Simulation summary

Task: estimate the r2SCAN + spin-orbit coupling result for C14H30O22S2Zn (P-1).
Answer: SOC-corrected r2SCAN band gap 3.07 eV

Q: What does r2SCAN + spin-orbit coupling give for Cs3NbTe2S2 (Fmm2)?
A: The SOC-corrected r2SCAN band gap is 1.88 eV.

Task: estimate the r2SCAN + spin-orbit coupling result for C$_{3}$H$_{8}$S$_{2}$ (P2$_{1}$/c).
Answer: SOC-corrected r2SCAN band gap 4.25 eV

Q: What does r2SCAN + spin-orbit coupling give for C$_{13}$H$_{12}$N$_{2}$O (P$\bar{1}$)?
A: The SOC-corrected r2SCAN band gap is 3.44 eV.

Task: estimate the r2SCAN + spin-orbit coupling result for Ca$_{2}$ClH$_{3}$ (P$\bar{3}$m1).
Answer: SOC-corrected r2SCAN band gap 2.05 eV

Task: estimate the r2SCAN + spin-orbit coupling result for Br$_{3}$H$_{3}$NY (P$\bar{1}$).
Answer: SOC-corrected r2SCAN band gap 4.19 eV

Q: What does r2SCAN + spin-orbit coupling give for ZnCrO4 (Cmcm)?
A: The SOC-corrected r2SCAN band gap is 2.23 eV.

Q: What does r2SCAN + spin-orbit coupling give for Li2CeSc2Se6 (C2/m)?
A: The SOC-corrected r2SCAN band gap is 0.90 eV.

Q: What does r2SCAN + spin-orbit coupling give for RaMg2Sb2 (P-3m1)?
A: The SOC-corrected r2SCAN band gap is 1.05 eV.

Task: estimate the r2SCAN + spin-orbit coupling result for LaO$_{4}$V (P4/nbm).
Answer: SOC-corrected r2SCAN band gap 2.92 eV
When LaO4V (monoclinic monazite, P21/c) is measured, the band gap is 3.5 eV (powder).

Q: What does r2SCAN + spin-orbit coupling give for O$_{5}$S$_{2}$Y$_{2}$Zr$_{2}$ (I4/mmm)?
A: The SOC-corrected r2SCAN band gap is 2.66 eV.

Q: What does r2SCAN + spin-orbit coupling give for Br$_{8}$K$_{6}$Mg (Fm$\bar{3}$m)?
A: The SOC-corrected r2SCAN band gap is 4.81 eV.

Q: What does r2SCAN + spin-orbit coupling give for LiAgGaF5 (C2/c)?
A: The SOC-corrected r2SCAN band gap is 2.97 eV.

Q: What does r2SCAN + spin-orbit coupling give for BeHgS$_{2}$ (Pmn2$_{1}$)?
A: The SOC-corrected r2SCAN band gap is 1.39 eV.

Q: What does r2SCAN + spin-orbit coupling give for C$_{6}$H$_{13}$N$_{15}$O$_{5}$ (P$\bar{1}$)?
A: The SOC-corrected r2SCAN band gap is 3.03 eV.

Task: estimate the r2SCAN + spin-orbit coupling result for Ag$_{2}$BaTe$_{2}$ (P$\bar{3}$m1).
Answer: SOC-corrected r2SCAN band gap 1.25 eV